DFT results

the rhombohedral RuCuAl4 (11-20) surface (space group #166) (t_film = 4.1 Å) was studied in GGA-PBE (remark: doubtful: it includes the strain energy of another functional's geometry), where its surface energy equals 1.47 J/m2.
Within GGA-PBEsol, the neutral point defect Li_{i} in rhombohedral Ta2Si3C5 (space group #160) (40-site supercell) is found to have a density of states within about 0.4 eV of the Fermi level of 0.273 states/eV per atom.
Within GGA-PBE, the neutral point defect Vac_{F} (next to 3 Li and 3 Na) in trigonal Na2LiF3 (space group #164) (24-site supercell) (remark: doubtful) is found to have a net spin moment of the cell of 0.125 μB and a largest spin moment on one atom of 0.002 μB.
The (11-20) surface of MgZnO2 (space group P3m1) (8.2 Å film) was studied in PBEsol+D3, where its ionization energy equals 5.52 eV.
A sheet of Al2Cl5F was studied in PET-OMat-S (machine-learned potential), where its highest zone-centre vibration of the computed cell equals 514.5 cm⁻¹.
Within GGA-PBEsol, the tetragonal PtS (101) surface (t_film = 12.2 Å) (remark: doubtful: it includes the strain energy of another functional's geometry) is found to have a surface energy of 0.93 J/m2.
When PtSe2 (P-3m1) is measured, the volume is 20.18 Å³/atom (diffraction). 1T-PtSe2 (space group #164) was studied in PBE+D3(BJ), where its volume equals 19.8 Å³/atom.
the Nb (001) surface (t_film = 8.2 Å) was studied in WC (remark: doubtful), where its density of states within about 0.2 eV of the Fermi level equals 0.896 states/eV per atom.